First-principles data

Crystal; Symmetry; Functional; Result; measured
RbAsH₂; Pmmn; HSE06; calculated smallest direct band-gap energy Eg,dir 2.49 eV; -
magnesium cadmium sulfide MgCd₄S₅; I4̄; HSE06; calculated smallest direct band-gap energy Eg,dir 2.55 eV; -
strontium zinc oxide; Pnma; PBE0; "calculated smallest direct band-gap energy Eg,dir 4.57 eV; ρ_calc 5.57 g/cc; E_compound − E_competing phases -1 meV per atom"; SrZnO2 (Pnma): band gap 3.95 eV (nanostructure, optical absorption edge)
Pb₃Te₂Se; P3̄m1; HSE06; "calculated smallest direct band-gap energy Eg,dir 1.01 eV; calculated band gap with SOC 0.19 eV"; -